TaW2 (No. 227) by r2SCAN meta-GGA -> volume 17.3 Å³/atom
Ti2RuCoSb2 (No. 160), same cell size and shape as Ti2FeCoSb2 by PBEsol+DMFT -> calculated band gap 0.00 eV
Ga6C3N2 (No. 166) by MACE-MPA-0 (machine-learned potential) (remark: without LO-TO splitting) -> highest zone-center phonon frequency 560 cm-1
Hf4Ru5Zn (P4/mmm), at 15 GPa by HSE06 hybrid DFT -> density of states within about 0.2 eV of the Fermi level 0.245 states/eV per atom
In5Ga2SbN8 (No. 156) by GGA-PBEsol -> volume 14.8 Å³/atom
Mo5Al2C3 (R-3m) by PBEsol+DMFT -> largest lasting moment of a d shell in the paramagnet 0.163 μB, largest instantaneous moment of a d shell 1.756 μB, mass enhancement of the quasiparticles 1.110
CaTcF6 (No. 225) by PET-MAD-S 1.6 (machine-learned potential) -> shear modulus (Hill average) 22.04 GPa, Young's modulus (Hill average) 58.90 GPa, energy relative to the P312 structure -6.28 meV/atom, Poisson's ratio (Hill average) 0.337
CdS (cadmium monosulfide) (No. 186) by GGA-PBEsol -> mean electron effective mass 0.11 m_e; vs expt.: CdS (hexagonal, P63mc): electron mass = 0.21 m_e
GaAl4P4As (No. 82) by GGA-PBEsol (remark: without LO-TO splitting) -> highest zone-center phonon frequency 432 cm-1
Ta3AgAu (Fmm2), Fmm2 order by r2SCAN meta-GGA -> density 16.06 g/cm³, mean distance to the nearest neighbour 2.813 Å, lattice constant a 4.761 Å, lattice constant b 14.30 Å, lattice constant c 15.45 Å
Ni5In2Sn (I4/mmm) by r2SCAN meta-GGA -> density of states within about 0.2 eV of the Fermi level 0.595 states/eV per atom
KInCl3 (No. 148) by r2SCAN meta-GGA -> formation energy -1.65 eV/atom
Zn8Ag (No. 139) by PET-OMAD-S (machine-learned potential) -> lowest optical phonon at the zone centre (negative if imaginary) 77.24 cm⁻¹
TiMoCr2N4 (No. 25), at a pressure of 4.5 GPa by r2SCAN meta-GGA -> density of states within about 0.2 eV of the Fermi level 0.350 states/eV per atom, spin polarisation near the Fermi level 21.53 %, largest spin moment on one atom 2.810 μB
AgHS (No. 39) by PBEsol+D3(BJ) -> mean electron effective mass 0.45 m_e
Ba2Mg2AsSbF2 (P4mm) by r2SCAN meta-GGA -> mean electron effective mass 0.38 m_e
XeC2O4F2 (No. 12) by r2SCAN+D3(BJ) -> lowest optical phonon at the zone centre (negative if imaginary) 59.52 cm⁻¹
RhGe (rhodium monogermanide) (No. 216) by r2SCAN meta-GGA -> volume 20.3 Å³/atom; vs expt.: RhGe (Pnma): volume = 15.01 Å³/atom (diffraction)
NiAs-type BeTe (P63/mmc) by GGA-PBEsol -> volume 18.7 Å³/atom
Ni2AuCuIn2 (P3m1) by MACE-MPA-0 (machine-learned potential) (remark: without LO-TO splitting) -> highest zone-center phonon frequency 174 cm-1
BaAs (No. 187) by GGA-PBEsol -> formation energy -1.03 eV/atom
Ti3Co4Pt (No. 166) by AM05 -> volume 12.3 Å³/atom
Ne (Fm-3m) by DFT-LDA -> mean electron effective mass 0.73 m_e; vs expt.: Ne (solid, Fm-3m): electron mass = 0.5 m_e (from Wannier series of methyl iodide impurity, impurity absorption spectra)
GaAl2BN4 (No. 44) by r2SCAN meta-GGA -> hole mass (harmonic mean over directions) 1.314 m_e
half-Heusler TiNiPb (No. 216) by DFT-LDA (remark: without LO-TO splitting) -> highest zone-center phonon frequency 246 cm-1
HfTiFe3As2 (R3m) by vdW-DF3-opt2 -> calculated band gap 0.59 eV
infinite-layer CaCoO2 (No. 123), at a pressure of 4 GPa by GGA-PBEsol -> volume 10.8 Å³/atom
Ni2Te (Cmcm) by DFT-LDA -> calculated band gap 0.00 eV
Ti2Mn2Ir2GaSi (C222), spins parallel by HSE06 hybrid DFT -> density of states within about 0.4 eV of the Fermi level 0.228 states/eV per atom, spin polarisation near the Fermi level -95.60 %, largest spin moment on one atom 0.768 μB
Co3CuAl2 (P3m1) by GGA-PBEsol -> density of states within about 0.2 eV of the Fermi level 0.961 states/eV per atom, spin polarisation near the Fermi level -50.60 %, largest spin moment on one atom 1.371 μB
LaPtPd2Ga2 (Cmmm) by r2SCAN meta-GGA -> lattice constant a 5.630 Å, lattice constant b 9.750 Å, lattice constant c 4.000 Å, density 10.38 g/cm³, mean distance to the nearest neighbour 2.688 Å, shortest distance from Ga to its first shell of neighbours 2.573 Å
Sn2WMoS8 (P3m1), -1% uniaxial strain along [1-100] by r2SCAN+D3(BJ) (remark: doubtful: the cells may differ in a second way, such as a distortion that only some of them made, so their differences needn't come from the stated change) -> energy relative to the unstrained cell 0.479 meV/atom